{"formula": "InSiO3", "sg": "P-31m", "case": "-2% uniaxial strain along [1-100]", "xc": "GGA-PBEsol", "volume [Å³ per atom]": 13.5}
{"formula": "SrCaAg4Ge2S8", "sg": "P222, no. 16", "xc": "HSE", "volume [Å³ per atom]": 22.4}
{"formula": "TlCu2InCl6", "sg": "R-3", "case": "-2.25% uniaxial strain along [11-20]", "xc": "HSE", "volume [Å³ per atom]": 28.5}
{"formula": "Ba8LaYS10", "sg": "P4, no. 75", "xc": "r²SCAN", "volume [Å³ per atom]": 30.7}
{"formula": "CsNaInBi", "sg": "R3m", "xc": "BEEF-vdW", "volume [Å³ per atom]": 45.2}
{"formula": "Be2Ge", "sg": "Fm-3m, no. 225", "xc": "rMS-RPBEl", "volume [Å³ per atom]": 13.1}
{"formula": "Cd3Sn2Se2Te3", "sg": "C2/m, no. 12", "case": "(001) in-plane biaxial strain of -1.5%", "xc": "HSE", "volume [Å³ per atom]": 27.5}
{"formula": "SrMnSn", "sg": "P4/nmm, no. 129", "case": "under 0.5 GPa pressure", "lab value": "SrMnSn (P4/nmm) at ambient pressure: volume = 28.01 Å³/atom (diffraction)", "xc": "GGA-PBEsol", "volume [Å³ per atom]": 26.0}
{"formula": "α-Sn", "sg": "Fd-3m, no. 227", "lab value": "volume = 34.19 Å³/atom (diffraction)", "xc": "GGA-PBEsol", "volume [Å³ per atom]": 34.7}
{"formula": "bcc Ag", "lab value": "Ag (Fm-3m): volume = 17.05 Å³/atom (293 K, diffraction)", "xc": "r²SCAN", "volume [Å³ per atom]": 17.4}
{"formula": "Ta2Ru2Al", "sg": "P4/mbm, no. 127", "xc": "MACE-MPA-0 (machine-learned potential)", "volume [Å³ per atom]": 16.5}
{"formula": "AgSe2O5", "sg": "C2/c, no. 15", "xc": "r2SCAN+D3(BJ)", "volume [Å³ per atom]": 15.0}
{"formula": "Ba2Mn2O5", "sg": "P4/mmm, no. 123", "xc": "PET-OMat-S (machine-learned potential)", "remark": "not the ground state", "volume [Å³ per atom]": 14.9}
{"formula": "SrBiF6", "sg": "R-3m, no. 166", "case": "under 8 GPa pressure", "xc": "OFR2", "volume [Å³ per atom]": 13.3}
{"formula": "ScB2N3", "sg": "P63/m, no. 176", "xc": "rVV10", "volume [Å³ per atom]": 10.4}
{"formula": "BaZrSe3", "sg": "I4/mcm, no. 140", "xc": "r²SCAN", "volume [Å³ per atom]": 28.5}
{"formula": "CaInSn", "sg": "P63/mmc, no. 194", "case": "under 2 GPa pressure", "xc": "GGA-PBEsol", "volume [Å³ per atom]": 25.1}
{"formula": "USb", "sg": "P63/mmc, no. 194", "case": "NiAs-type starting geometry", "lab value": "USb (Fm-3m): volume = 29.85 Å³/atom (diffraction)", "xc": "MS0", "volume [Å³ per atom]": 27.9}
{"formula": "HfMnRhFe", "sg": "F-43m", "xc": "PET-OMat-S (machine-learned potential)", "volume [Å³ per atom]": 14.6}
{"formula": "Pb3Hg2S2Te3", "sg": "Cm, no. 8", "case": "ε_[010] = +1.6%, uniaxial", "xc": "GGA-PBEsol", "volume [Å³ per atom]": 28.5}
{"formula": "AlB4Sb3As2", "sg": "R3m", "case": "+2.25% uniaxial strain along [11-20]", "xc": "MACE-MPA-0 (machine-learned potential)", "volume [Å³ per atom]": 18.3}
{"formula": "MgCoPd2B", "sg": "P4/mmm, no. 123", "xc": "PET-OMat-S (machine-learned potential)", "volume [Å³ per atom]": 13.5}
{"formula": "Co2HfZr2S8", "sg": "C2/m", "xc": "GGA-PBEsol", "volume [Å³ per atom]": 17.7}
{"formula": "TeSe2", "sg": "C2, no. 5", "xc": "r2SCAN+rVV10", "volume [Å³ per atom]": 28.8}